{"formula": "SnPb4S5", "sg": "#71", "case": "strained +6.75% in shear between [100] and [001]", "xc": "r²SCAN", "energy relative to the unstrained cell [meV/atom]": 23.06, "shear stress [GPa]": 4.186}
{"formula": "AlInS3", "sg": "#161", "case": "strained +4.5% in shear between [11-20] and [0001]", "xc": "GGA-PBE", "mean distance to the nearest neighbour [Å]": 2.436, "shortest distance from S to its first shell of neighbours [Å]": 2.385, "longest distance from S to its first shell of neighbours [Å]": 2.769}
{"formula": "MnCl3", "sg": "P3212", "xc": "rVV10", "remark": "not the ground state", "largest spin moment on one atom [μB]": 3.451}
{"formula": "AgLiF4", "sg": "#14", "case": "uniaxially strained by +4.5% along [100]", "xc": "GGA-PBEsol", "lattice constant a [Å]": 5.616, "lattice constant b [Å]": 7.232, "lattice constant c [Å]": 8.910, "density [g/cm³]": 3.886, "mean distance to the nearest neighbour [Å]": 1.913, "shortest distance from Ag to its first shell of neighbours [Å]": 1.913}
{"formula": "GaNaSSe", "sg": "#156", "xc": "vdW-DF-cx", "calculated band gap [eV]": 0.0}
{"formula": "Ni3PtFe8", "sg": "#164", "case": "uniaxially strained by +1.5% along [0001]", "xc": "MACE-MPA-0 (machine-learned potential)", "energy relative to the unstrained cell [meV/atom]": 1.954, "uniaxial stress, positive in tension [GPa]": 3.385}
{"formula": "Heusler Co2FeGe", "xc": "r²SCAN", "remark": "doubtful", "density of states within about 0.2 eV of the Fermi level [states/eV per atom]": 0.155, "spin polarisation near the Fermi level [%]": 93.06}
{"formula": "AlInAsSb", "sg": "#160", "case": "uniaxially strained by -0.5% along [0001]", "xc": "r²SCAN", "volume [Å³ per atom]": 29}
{"formula": "W2MoSi6", "sg": "C222", "case": "-1% biaxial strain in the (001) plane", "xc": "PBE0", "calculated band gap [eV]": 1.1}
{"formula": "Hf2ZrPb3O9", "sg": "#123", "xc": "LDA", "lattice constant a [Å]": 4.089, "lattice constant c [Å]": 12.27, "density [g/cm³]": 9.821, "mean distance to the nearest neighbour [Å]": 2.210}
{"formula": "hexagonal WN", "sg": "#187", "case": "biaxially strained by -1.5% in the (11-20) plane", "xc": "GGA-PBEsol", "volume [Å³ per atom]": 10, "measured": "unstrained WN (P-6m2): volume 10.23 Å³/atom (diffraction)"}
{"formula": "rock-salt TiN", "sg": "Fm-3m", "xc": "LDA", "density of states within about 0.2 eV of the Fermi level [states/eV per atom]": 0.392, "mean Fermi velocity [10⁵ m/s]": 7.465}
{"formula": "Nb2TaTi3C6", "sg": "#187", "xc": "optB88-vdW", "density of states within about 0.4 eV of the Fermi level [states/eV per atom]": 0.432}
{"formula": "tetragonal CdCu2GeSe4", "case": "biaxially strained by -1.2% in the (001) plane", "xc": "GGA-PBEsol", "volume [Å³ per atom]": 22}
{"formula": "NaLiNb2O6", "sg": "R3", "case": "-0.5% biaxial strain in the (10-10) plane", "xc": "GGA-PBE", "lattice constant c [Å]": 13.93, "density [g/cm³]": 4.432, "mean distance to the nearest neighbour [Å]": 1.957, "shortest distance from Li to its first shell of neighbours [Å]": 2.180, "longest distance from Li to its first shell of neighbours [Å]": 2.283, "strain normal to the (10-10) plane [%]": 0.337}
{"formula": "Al3Sc5N8", "sg": "#166", "case": "uniaxially strained by -3% along [1-100]", "xc": "r²SCAN", "mean transverse strain [%]": 0.680}
{"formula": "PbGe2Se3", "sg": "#164", "case": "biaxially strained by +0.8% in the (0001) plane", "xc": "MACE-MPA-0 (machine-learned potential)", "energy relative to the unstrained cell [meV/atom]": 0.634, "mean in-plane stress, positive in tension [GPa]": 0.505}
{"formula": "H2CdO2", "sg": "#164", "case": "ε = -1.5% along [0001], all other strain components zero", "xc": "LDA", "mean electronic relative permittivity": 3.742, "long-wavelength refractive index (mean over directions)": 1.934, "birefringence (extraordinary less ordinary index)": -0.230, "lowest optical phonon at the zone centre (negative if imaginary) [cm⁻¹]": 260.6, "measured": "unstrained H2CdO2 (P-3m1): refractive index 1.7 (at 589 nm, along c)"}
{"formula": "ScInSe3", "case": "two-dimensional (2D) nanosheet", "xc": "LDA", "remark": "doubtful", "electron affinity [eV]": 4.9}
{"formula": "MoHfS4", "case": "two-dimensional (2D) nanosheet, in-plane ε_xx = ε_yy = +1.5%", "xc": "PBE+SOC", "work function [eV]": 6.2}
{"formula": "CrPCl", "sg": "#156", "xc": "LDA", "net magnetic moment [μB per atom]": 0.7}
{"formula": "NbGaO2Se2", "case": "two-dimensional (2D) nanosheet", "xc": "GGA-PBE", "calculated band gap [eV]": 1.0}
{"formula": "Rb2SeBr6", "sg": "Fm-3m", "case": "on the lattice of K2SeBr6", "xc": "PET-OMAD-S (machine-learned potential)", "longitudinal speed of sound in a polycrystal [km/s]": 2.525, "transverse speed of sound in a polycrystal [km/s]": 1.385, "elastic Debye temperature [K]": 146.7}
{"formula": "Ti2HfBa3O9", "sg": "#123", "xc": "rSCAN", "remark": "doubtful", "hole mass (harmonic mean over directions) [m_e]": 1.301}
{"formula": "GaCoNa2O4", "sg": "#12", "case": "uniaxially strained by +2.4% along [010]", "xc": "GGA-PBEsol", "remark": "doubtful", "calculated band gap [eV]": 1.0}
{"formula": "In2PAs", "sg": "R3m", "xc": "GGA-PBE", "volume [Å³ per atom]": 28}
{"formula": "CuGaS2", "sg": "P4/mmm", "case": "-2.4% uniaxial strain along [001], other dimensions held", "xc": "PBEsol+D3", "density of states within about 0.2 eV of the Fermi level [states/eV per atom]": 0.360, "mean Fermi velocity [10⁵ m/s]": 7.128}
{"formula": "SnZn2GeO6", "sg": "#146", "case": "biaxially strained by -3% in the (10-10) plane", "xc": "GGA-PBE", "energy relative to the unstrained cell [meV/atom]": 19.88, "mean in-plane stress, positive in tension [GPa]": -9.890}
{"formula": "AlInZn3O6", "sg": "#160", "xc": "PET-MAD-S 1.6 (machine-learned potential)", "remark": "without LO-TO splitting", "highest zone-center phonon frequency [cm⁻¹]": 716}
{"formula": "rhombohedral GeTe", "xc": "RPBE", "shear modulus (Hill average) [GPa]": 18.34, "Young's modulus (Hill average) [GPa]": 43.91, "elastic constant C11 [GPa]": 75.52, "elastic constant C12 [GPa]": 16.17, "elastic constant C13 [GPa]": 12.62, "measured": "shear modulus 23.4 GPa (ultrasonic pulse-echo time of flight), Young's modulus 50.9 GPa (resonant ultrasound spectroscopy at room temperature)"}
{"formula": "Sr3RhFeO6", "sg": "R-3c", "xc": "PBE+U", "net magnetic moment [μB per atom]": 0.5}
{"formula": "Ni3Pd3CoMn", "sg": "#115", "xc": "PET-OMat-S (machine-learned potential)", "formation energy [eV per atom]": 0.0}